Computed values

Fe₂GdGe₂(100) surface in I4/mmm, 4.0 Å film; MACE-MPA-0 (machine-learned potential); surface energy: 1.37 J/m²
Y3TlZnAs2P2 in Cmm2; GGA-PBE; energy of formation: -0.80 eV per atom
GaScN₂ in Pmc2₁; GGA-PBE (remark: doubtful: it includes the strain energy of another functional's geometry); energy of formation: -0.96 eV per atom
CoFe in P-6m2, (11-20) surface, 7.4 Å film; GGA-PBE (remark: doubtful); work function: 4.52 eV
PtMnTe₂(10-10) surface in P-3m1, 11.1 Å film; GGA-PBE; mean distance to the nearest neighbour: 2.729 Å; distance between the film's outermost nuclei: 10.86 Å; shortest distance between two atoms: 2.704 Å
KNO3 in R3m, Ba substituting for K, 1 in 7; GGA-PBEsol (remark: doubtful: it includes the strain energy of another functional's geometry); substitution energy: -1.21 eV
breithauptite (NiSb), (11-20)-oriented surface, 3.9 Å film; GGA-PBEsol; density of states within about 0.4 eV of the Fermi level: 0.511 states/eV per atom
rock-salt HfC in Fm-3m, neutral H interstitial, 32-atom cell; GGA-PBE; density of states within about 0.4 eV of the Fermi level: 0.143 states/eV per atom
ZrTiN2 in P4/mmm, neutral Ti vacancy, 32-atom cell, from the pure elements; SevenNet-l3i5 (machine-learned potential); defect formation energy: 2.82 eV
Si₅Ge₃ in P-43m, neutral Si monovacancy (next to 4 Si), 32-atom cell; GGA-PBEsol; mean outward shift of the defect site's first shell of neighbours: -0.250 Å; largest shift of a host atom: 0.250 Å
GeCrTe3, neutral Te vacancy in a sheet, 30-atom cell; r²SCAN (remark: doubtful); ionization potential: 5.34 eV
Al₆AsPN₄ in Cm; MACE-MPA-0 (machine-learned potential); shear modulus (Hill average): 59.05 GPa; Young's modulus (Hill average): 155.7 GPa; highest zone-centre vibration of the computed cell: 625.6 cm⁻¹; energy of mixing from Al3PN2 and Al3AsN2 in the Cmc21 structure: 5.414 meV/atom; Poisson's ratio (Hill average): 0.318; longitudinal speed of sound in a polycrystal: 8.187 km/s
Sb4SSe2Te3 in Cm, sheet, 3 layers; PBE+D3(BJ); cleavage energy: 0.49 J/m²
TaFeBa₂O₆ in P4/mmm, H at the O position (next to 2 Fe), 16.7% H; HSE (remark: doubtful); net spin moment of the cell: 3.875 μB; largest spin moment on one atom: 3.546 μB
AlH3 in Pnnm, (010) surface, 7.3 Å film; PBEsol+D3(BJ) (remark: doubtful: the cells may differ in a second way, such as a distortion that only some of them made, so their differences needn't come from the stated change); calculated smallest direct gap: 2.309 eV [experiment: bulk AlH3 (R-3c): optical gap = 3.72 eV (powder, UV-vis diffuse reflectance absorption edge)]
Fe₄Ba₂S₃Se₃ in Amm2, Br at the Se position (4-fold site), 1 in 6; GGA-PBEsol (remark: doubtful); substitution energy: 1.84 eV
AlGaP₂(11-20) surface in R3m, 5.8 Å film; RPBE; electron affinity: 4.80 eV
SnHfS₂Te₂ in Pm, 2D form, 2 layers; PBE+D3(BJ); mean distance to the nearest neighbour: 2.657 Å; height between the outermost atoms: 9.711 Å; mean spacing of the layers: 6.406 Å
WTa₂CN₂(010) surface in Amm2, 8.8 Å film; PET-MAD-S 1.6 (machine-learned potential); surface energy: 3.42 J/m²
Ti₃HfC₂N₂ in Pmm2, neutral C monovacancy (next to 6 Ti), 32-atom cell, from the pure elements; LDA (remark: doubtful: it includes the strain energy of another functional's geometry); defect formation energy: 1.38 eV
cubic diamond (C), (111)-oriented surface, 10.3 Å film, hydrogen-capped; GGA-PBEsol; calculated smallest direct gap: 2.787 eV [experiment: bulk C (diamond, Fd-3m): smallest direct gap = 7.4 eV (298 K)]
rammelsbergite (NiAs₂) in Pnnm, (001)-oriented surface, 5.4 Å film; PET-OMat-S (machine-learned potential); surface energy: 0.97 J/m²
4H-SiC(10-10) surface, 5.4 Å film, hydrogen-capped; r²SCAN; distance between the film's outermost nuclei other than H: 4.406 Å; shortest distance between two atoms other than H: 1.871 Å
Al₂ScInO₆ in R3; r²SCAN (remark: doubtful: it includes the strain energy of another functional's geometry); energy of formation: -3.07 eV per atom
NaLiAl2O4 in C2/m, neutral Na-on-Li antisite, 32-atom cell, from the pure elements; r²SCAN+rVV10 (remark: doubtful: it includes the strain energy of another functional's geometry); defect formation energy: 0.56 eV
Mo₆C₅ in C2/m; SevenNet-l3i5 (machine-learned potential) (remark: without LO-TO splitting); top optical phonon: 613 cm⁻¹
SnSi₃(010) surface in Fmm2, 4.8 Å film, hydrogen-capped; GGA-PBE (remark: doubtful: it includes the strain energy of another functional's geometry); surface energy relative to the bulk and H2 molecules: 0.277 J/m²
Ti2Pd3 in Cmcm, (001) surface, 6.8 Å film; GGA-PBEsol (remark: doubtful: the cells may differ in a second way, such as a distortion that only some of them made, so their differences needn't come from the stated change); work function: 4.36 eV
W₂S₃Se in Cm; PBE+D3(BJ); mean spacing of the layers: 6.161 Å
CuSr₂O₃(100) surface in Immm, 5.3 Å film; GGA-PBEsol; work function: 2.25 eV
cubic TiSrO₃ in Pm-3m, Bi at the Ti position, 25% Bi; GGA-PBE; lattice constant a: 4.049 Å; mean distance from the doped site to its 6 nearest neighbours: 2.147 Å; change in volume per atom: 8.725 %
Co₈MoNb₃ in P-4m2; GGA-PBE; net moment: 0.32 μB per atom